When rhombohedral MnFeVTe3 [R3m, no. 160] is calculated with DFT (PBE), the computed band gap is 0.00 eV.
When tetragonal Co2InTe3 [I-4m2, no. 119] is calculated with DFT (r2SCAN), the computed band gap is 0.00 eV.
We ran hybrid DFT (HSE06) on AgTeI [P4122] and found that its computed band gap is 1.41 eV.
We ran r2SCAN+rVV10 on trigonal NaSrAu2Sb2 [P3m1, no. 156] (ISPIN = 1) and found that its computed band gap is 0.00 eV.
When Y2ZnTe4 [Fd-3m] is calculated with HSE06+D3, the computed band gap is 0.22 eV.
We ran hybrid DFT (HSE06) on monoclinic MnCl3 (manganese trichloride) [C2/m, no. 12] and found that its computed band gap is 2.25 eV.
We ran HSEsol on triclinic LiCuTiBr6 [P1, no. 1] and found that its computed band gap is 1.88 eV.
In experiments on MgMoO4 (C2/m), the band gap is 4.97 eV (single crystal, optical absorption edge). When wolframite-type magnesium molybdate is calculated with DFT (PBE), the computed band gap is 2.51 eV.
We ran hybrid DFT (HSE06) on Li3ZnInGe2 [R3m] and found that its computed band gap is 0.00 eV.
We ran r2SCAN+rVV10 on tetragonal SrI2 (strontium iodide) [I4/m, no. 87] and found that its computed band gap is 4.50 eV.
Experimentally, YN (Fm-3m) has a band gap of 1.5 eV. When B1 yttrium mononitride is calculated with hybrid DFT (HSE06), the computed band gap is 1.08 eV.
We ran hybrid DFT (HSE06) on hexagonal BaAgSb [P-6m2, no. 187] and found that its computed band gap is 0.55 eV.
We ran HSE06 with spin-orbit coupling on PbSnSeS [Pmn21] and found that its computed band gap is 1.07 eV.
When K2Ba2Te2O9 [P-3m1] is calculated with hybrid DFT (HSE06), the computed band gap is 1.17 eV.
When tetragonal Li2SrTe2 [I4/mmm, no. 139] is calculated with DFT (PBE), the computed band gap is 1.74 eV.
We ran hybrid DFT (HSE06) on CaYON [P4/mmm] and found that its computed band gap is 1.75 eV.